Q: What does AM05 give for thulium nickel borocarbide in I4/mmm, tetragonal?
A: The volume per atom is 10 A^3/atom.

Task: estimate the PBE0 result for Tm2S3 in Ia-3.
Answer: volume per atom 24 A^3/atom
As measured, Tm2S3 (Ia-3) has a volume of 24.35 Å³/atom (diffraction).